We ran hybrid DFT (HSE06) on a neutral Hf vacancy defect (next to 2 S and 4 Se) in a sheet of HfSSe (cell size N_atoms = 36) and found that its calculated largest gap near EF is 1.728 eV and its calculated energy separation between the highest filled and lowest empty states is 1.728 eV.

When a neutral In vacancy (site 1 of 3) in In3Ga4AlN8 (P3m1) (48-atom cell) is calculated with r²SCAN50 (remark: doubtful), the calculated largest gap near EF is 3.399 eV and the calculated energy separation between the highest filled and lowest empty states is 3.399 eV.

When CaTa4O11 (calcium tantalum oxide) (P6322) is calculated with DFT-LDA, the calculated largest gap near EF is 3.523 eV and the calculated energy separation between the highest filled and lowest empty states is 3.523 eV. In experiments on it, the band gap is 4.5 eV (optical transmission).

We ran DFT (r2SCAN) on a neutral Se vacancy defect (site 1 of 3) in Pb6Se5Te (C2/m) (cell size N_atoms = 36) (remark: doubtful) and found that its calculated largest gap near EF is 0.251 eV.

When a B-for-C substitution in LiCoC4O4 (P-43m) (doped with 25% boron) is calculated with AM05, the calculated largest gap near EF is 2.504 eV and the calculated energy separation between the highest filled and lowest empty states is 0.000 eV.

We ran optB88-vdW on a neutral H interstitial in Cd3Zn3S2Se4 (Pm) (24-atom cell) and found that its calculated largest gap near EF is 0.780 eV and its calculated energy separation between the highest filled and lowest empty states is 0.000 eV.

We ran B3LYP on Ga2Al4P3As3 (Pm) and found that its calculated largest gap near EF is 2.620 eV and its calculated energy separation between the highest filled and lowest empty states is 2.620 eV.

When a neutral Si antisite on the Sn site (site 1 of 3) in ordered Sn0.375Si0.625 (Pmm2) (cell size N_atoms = 32) is calculated with HSEsol, the calculated largest gap near EF is 0.349 eV and the calculated energy separation between the highest filled and lowest empty states is 0.349 eV.

When Sb substituting for Se (site 1 of 3) in La3AgSiSe7 (P63) (1 in 28) is calculated with hybrid DFT (HSE06), the calculated largest gap near EF is 1.260 eV, the calculated energy separation between the highest filled and lowest empty states is 0.744 eV, the total magnetic moment per cell is 1 Bohr magnetons and the largest atomic spin magnetic moment is 0.434 Bohr magnetons.

When an As-for-Sb substitution in Mg2InSbN4 (Pmn21) (on 1 of 4 sublattice sites) is calculated with vdW-DF2, the calculated largest gap near EF is 1.403 eV and the calculated energy separation between the highest filled and lowest empty states is 1.403 eV.

When a Zn-for-In substitution (next to 4 As) in In5As3S3 (Pm) (on 1 of 15 sublattice sites) is calculated with hybrid DFT (HSE06), the calculated largest gap near EF is 0.767 eV and the calculated energy separation between the highest filled and lowest empty states is 0.000 eV.

When a neutral F vacancy defect in LuF3 (lutetium trifluoride) (Pm-3m) (cell size N_atoms = 32) is calculated with hybrid DFT (HSE06), the calculated largest gap near EF is 6.320 eV, the calculated energy separation between the highest filled and lowest empty states is 1.375 eV and the total magnetic moment per cell is 1 Bohr magnetons.